Task: estimate the GGA-PBEsol result for LaSc2F9 [Cmmm].
Answer: density 2.888 g/cc, nearest-neighbor distance averaged over all atoms 2.047 angstrom, unit-cell parameter a 5.957 angstrom, unit-cell parameter b 17.97 angstrom, cell length c 4.295 angstrom and mean La-site bond distance (CN = 6) 2.271 angstrom

Q: What does r2SCAN meta-GGA give for stannic oxide [C2221] (remark: doubtful)?
A: The cell length c is 9.732 angstrom.

In the lab, PdSn4 (Ccce) shows a formation enthalpy of -135 kJ/mol.
Q: What does PBE+rVV10L give for PdSn4 [Ccce] (remark: doubtful: it includes the strain energy of another functional's geometry)?
A: The E_f is -0.28 eV per atom.

Task: estimate the GGA-PBE result for Na2ZnS2 [P21/c].
Answer: volume 21.8 Å3/atom

Task: estimate the GGA-PBE result for BaNbPt4 [F-43m] (on the lattice of BaZrPt4).
Answer: D(E) averaged from about 0.2 eV below to about 0.2 eV above E_F 1.213 states/eV per atom

Task: estimate the EAM (force field) result for Co10NiCu [P3m1].
Answer: incompressibility 178 GPa

Task: estimate the HSE06@PBE result for CsRbPb2Sn2O7 [P3].
Answer: calculated bandgap 3.91 eV

Task: estimate the GGA-PBE result for nickel(II) tungstate [P2/c] (biaxial ε_∥ = -1%, (100) plane).
Answer: total magnetic moment per atom 0.33 μB per atom